Computed values

Al4As3Sb in R3m, No. 160 (at 2 GPa) was studied in GFN1-xTB (tight binding), where its volume equals 21.9 Å³/atom.

Ga3AlAsSb3 in P3m1, No. 156 (-2% biaxial strain in the (10-10) plane) was studied in MACE-MPA-0 (machine-learned potential), where its volume equals 27.7 Å³/atom.

Within r2SCAN+SOC, MgAu3 in P63/mmc, No. 194 is found to have a volume of 17.1 Å³/atom. Experiment gives MgAu3 (Cmcm) a volume of 16.92 Å³/atom (diffraction).

HfZrSn2O8 in Pmmm, No. 47 was studied in r²SCAN, where its volume equals 12.4 Å³/atom.

Within DFT-LDA, Ca3HgCu2O6 in P2/m, No. 10 is found to have a volume of 12.1 Å³/atom.

Within MACE-MPA-0 (machine-learned potential), CuAu-ordered GaAlN2 in P-4m2, No. 115 is found to have a volume of 11.2 Å³/atom.

PtHgPb in Imma, No. 74 was studied in GGA-PBE (remark: doubtful: it relaxed to a cell whose proportions differ from the given one's by over 8%), where its volume equals 22.5 Å³/atom.

Within PET-OMAD-S (machine-learned potential), PdAg2 in Immm, No. 71 (at 9 GPa) is found to have a volume of 14.9 Å³/atom.

Ti3TaAl8 in Imm2, No. 44 was studied in r²SCAN, where its volume equals 15.7 Å³/atom.

Hf2NiCu in Amm2, No. 38 was studied in GGA-PBEsol, where its volume equals 16.1 Å³/atom.

Within GGA-PBE, AlNO4 in I-4 is found to have a volume of 11.3 Å³/atom.

wurtzite InP in P63mc, No. 186 was studied in GGA-PBE, where its volume equals 26.4 Å³/atom. In experiments on InP (F-43m), the volume is 25.27 Å³/atom (diffraction).

Within optB88-vdW, 3R-MoSSe in R3m, No. 160 is found to have a volume of 19.7 Å³/atom.

BaSrTi2O6 in P4/mmm (+1% uniaxial strain along [110]) was studied in MACE-MPA-0 (machine-learned potential), where its volume equals 12.7 Å³/atom.

BiFeO2S in Pmm2, No. 25 was studied in rev-vdW-DF2, where its volume equals 15.2 Å³/atom.

Within PET-OMat-S (machine-learned potential), SrCaHfZrO6 in F-43m, No. 216 is found to have a volume of 14.2 Å³/atom.

Within GGA-PBE, AgCrS2 in R3m, No. 160 is found to have a volume of 18.4 Å³/atom. In the lab, it shows a volume of 17.93 Å³/atom (4 K, diffraction).

Within PET-MAD-S 1.6 (machine-learned potential), B2AsSb in P3m1, No. 156 is found to have a volume of 15.9 Å³/atom.

Co4SiGe3 in R3, No. 146 (+1% biaxial strain in the (0001) plane) was studied in GGA-PBE, where its volume equals 12.2 Å³/atom.

Within r²SCAN, MoAl5 in P6322, No. 182 (-2% uniaxial strain along [0001]) is found to have a volume of 14.9 Å³/atom. As measured, unstrained MoAl5 (P6322) has a volume of 15.43 Å³/atom (diffraction).

YSc2N3 in Immm (at 4 GPa) was studied in r²SCAN, where its volume equals 12.3 Å³/atom.

Within MACE-MPA-0 (machine-learned potential), La2GaAlSe6 in P4/mmm, No. 123 is found to have a volume of 24.2 Å³/atom.

Within GGA-PBEsol, TaNbN2 in P3m1, No. 156 is found to have a volume of 10.4 Å³/atom.

PtReTe4 in P2/m, No. 10 was studied in rev-vdW-DF2, where its volume equals 25.5 Å³/atom.

TaWO4 in P-421m, No. 113 was studied in PET-OMat-S (machine-learned potential) (remark: doubtful: it relaxed to a cell whose proportions differ from the given one's by over 8%), where its volume equals 12.6 Å³/atom.

Within DFT-LDA, Pb3Ge2Te5 in R-3m is found to have a volume of 29.3 Å³/atom.

Ge3C in P-4m2, No. 115 was studied in MACE-MPA-0 (machine-learned potential), where its volume equals 16.9 Å³/atom.

InS in I4/mcm, No. 140 was studied in GGA-PBEsol, where its volume equals 24.1 Å³/atom. In the lab, InS (Pnnm) shows a volume of 23.29 Å³/atom (diffraction).

Within r²SCAN, zinc-blende CdSe in F-43m is found to have a volume of 29.0 Å³/atom. Experiment gives CdSe (P63mc) a volume of 28.05 Å³/atom (diffraction).

Within SevenNet-0 (machine-learned potential), Co3Pd in Imm2 (-1% uniaxial strain along [100]) is found to have a volume of 12.2 Å³/atom.

Within GGA-PBEsol, L10 CoPt (no spin) is found to have a volume of 12.6 Å³/atom. In the lab, CoPt (P4/mmm) shows a volume of 13.34 Å³/atom (diffraction).

theta-TaN was studied in GGA-PBE, where its volume equals 10.8 Å³/atom. When it is measured, the volume is 10.78 Å³/atom (diffraction).